Simulation summary

* CrB-type ZrSi, +3% biaxial strain in the (010) plane, other dimensions held: OFR2 DOS near EF (about ±0.2 eV) 0.327 states/eV per atom, elastic strain energy 32.44 meV atom⁻¹, average in-plane normal stress (+ tensile, − compressive) 9.311 GPa
* Cu3Au-type Mn3Pt, +1.2% uniaxial strain along [110]: WC DOS near EF (about ±0.2 eV) 1.306 states/eV per atom, avg. Fermi velocity vF 2.458 10⁵ m/s, DOS spin polarization near EF -38.08 %, highest spin moment of any atom 3.586 μ_B [measured: unstrained Mn3Pt (Pm-3m): ordered moment 3 μB (for Mn, 77 K, neutron powder diffraction)]